{"compound": "NaCl-type neodymium monotelluride", "method": "PET-OMat-S (machine-learned potential)", "remark": "without LO-TO splitting", "top zone-centre optical mode [cm-1]": 144}
{"compound": "Cr11NaO17", "space_group": "R3m, rhombohedral", "method": "r2SCAN meta-GGA", "maximum local spin moment [Bohr magnetons]": 3.500}
{"compound": "ZrOHCl", "space_group": "Pmm2, orthorhombic", "system": "+1.6% biaxial strain in (001), no Poisson relaxation", "method": "CHGNet 0.3.0 (machine-learned potential)", "remark": "doubtful: it relaxed to a cell whose proportions differ from the given one's by over 8%", "strain energy per atom [meV/atom]": 2.363, "⟨σ∥⟩ (tension positive) [GPa]": 1.753}
{"compound": "BST50", "space_group": "Fm-3m, cubic", "system": "under biaxial strain of +1.2% in the (110) plane", "method": "DFT-LDA", "calculated bandgap [eV]": 1.72, "experiment": "Ba0.5Sr0.5TiO3 (alloy, Pm-3m): optical gap 3.2 eV (film, spin-coated at 8000 rpm on Si(100), annealed 850 C, reflectance Tauc plot)"}
{"compound": "Ti2MnCdO6", "space_group": "R-3, rhombohedral", "system": "R-3-ordered, unlike-pair fraction 100%", "method": "DFT (PBE)", "net magnetization [μ_B/atom]": 0.50}
{"compound": "Ru3MoTi2", "space_group": "P4/mmm, tetragonal", "method": "RPBE", "DOS within ~0.2 eV of EF [states/eV per atom]": 0.633}
{"compound": "GaAlPAs", "space_group": "Pmc2_1, orthorhombic", "system": "1 GPa", "method": "PBE+D3", "mean atomic volume [Å³ per atom]": 21.7}
{"compound": "zinc-blende GaP", "space_group": "F-43m", "method": "HSE06@PBE", "calculated smallest valence-to-conduction band gap at the same k-point [eV]": 2.789, "experiment": "smallest direct gap 2.78 eV (E0 end point of the alloy series)"}